Calculated properties

Formula  Symmetry  Case  Functional  Remark  Top optical phonon [cm⁻¹]  observed
zinc-blende GaSb  F-43m  +1% axial strain in the [110] direction  PBE  without LO-TO splitting  209  GaSb (F-43m): highest zone-centre phonon = 226 cm⁻¹ (by Raman scattering, on a bulk sample)
rock-salt LaP  Fm-3m  -  PBE  without LO-TO splitting  157  -
orthorhombic ordered Si0.5Ge0.5  Pmm2  -  PBE  without LO-TO splitting  458  Si0.5Ge0.5 (diamond-type random alloy, Fd-3m): highest zone-centre phonon = 490 cm⁻¹ (film, 300 K, Raman scattering)
tetragonal Ga2S2Te  I41md  -  PET-OMat-S+D3(BJ) (machine-learned potential)  without LO-TO splitting  379  -
rhombohedral BiS3Sb  R3m  using the BiSbSe3 cell parameters  PET-OMat-S+D3(BJ) (machine-learned potential)  without LO-TO splitting  246  -
CaCu5-type Cu5Sr  -  ε_biax = -3% in the (0001) plane, all other strains zero  PBEsol  without LO-TO splitting  279  -
tetragonal Ir2Pd  I4/mmm  (001) in-plane biaxial strain of +1.6%  PET-OMat-S (machine-learned potential)  without LO-TO splitting  187  -
beta-Lu2O7Si2  -  -  r2SCAN  without LO-TO splitting  1107  -